{"formula": "tetragonal RuIr(110)", "sg": "P4/mmm, tetragonal", "case": "film 3.8 angstroms in thickness", "xc": "DFT-PBEsol", "electronic DOS in a window of about ±0.2 eV centered on the Fermi energy [states/eV per atom]": 1.851}
{"formula": "trigonal AuAlSn2(11-20)", "sg": "P-3m1, trigonal", "case": "film 9.0 angstroms in thickness", "xc": "DFT-PBE", "work function φ [eV]": 4.16}
{"formula": "GeSi3O8", "sg": "P2/m", "case": "neutral Si vacancy (site 2 of 2), 48-atom cell, from the pure elements", "xc": "DFT-PBEsol", "ΔE_f [eV]": 14.34}
{"formula": "trigonal ZrTaNb2N4", "sg": "P3m1, trigonal", "case": "biaxially strained by -2.4% in the (0001) plane", "xc": "DFT (LDA)", "electronic DOS in a window of about ±0.4 eV centered on the Fermi energy [states/eV per atom]": 0.227}
{"formula": "monoclinic Mo2SSe2Te", "sg": "P21/m, monoclinic", "case": "freestanding sheet, 2-layer slab", "xc": "DFT-r2SCAN", "CBM depth below vacuum [eV]": 4.13}
{"formula": "alpha-divanadium pentoxide(010)", "case": "film 17.3 angstroms in thickness", "xc": "DFT-HSE06", "calculated smallest valence-to-conduction band gap at the same k-point [eV]": 2.896, "expt.": "bulk V2O5 (Pmmn): smallest direct gap = 2.3 eV (powder, diffuse reflectance)"}
{"formula": "tetragonal Li4PH(001)", "sg": "I41/a, tetragonal", "case": "film 9.0 angstroms in thickness", "xc": "WC", "ionization potential [eV]": 3.38}
{"formula": "orthorhombic SnSi3(100)", "sg": "Pmn21, orthorhombic", "case": "H-capped slab of thickness 8.1 Å", "xc": "DFT-r2SCAN", "slab thickness between the outermost non-H nuclei [Å]": 6.227, "minimum pair distance r_min (H atoms omitted) [Å]": 2.340}
{"formula": "monoclinic hafnium(IV) oxide(010)", "sg": "P21/c, monoclinic", "case": "film 7.8 angstroms in thickness", "xc": "AM05", "CBM depth below vacuum [eV]": 1.21, "expt.": "HfO2 (phase not stated): electron affinity = 2.7 eV"}
{"formula": "BaHfSbBi", "sg": "R3m", "case": "(11-20) surface, 4.4 Å film", "xc": "DFT-PBE", "CBM depth below vacuum [eV]": 3.19}
{"formula": "beta-GaSe", "sg": "P63/mmc", "case": "Ge substituting for Ga, under -0.8% of biaxial strain in the (0001) plane, 1 in 16", "xc": "r2SCAN+D3(BJ)", "remark": "doubtful: it includes the strain energy of another functional's geometry", "substitution energy [eV]": 1.96}
{"formula": "rhombohedral TiTaCN(11-20)", "sg": "R3m, rhombohedral", "case": "film 6.1 angstroms in thickness", "xc": "DFT-PBEsol", "remark": "doubtful", "electronic DOS in a window of about ±0.2 eV centered on the Fermi energy [states/eV per atom]": 0.427}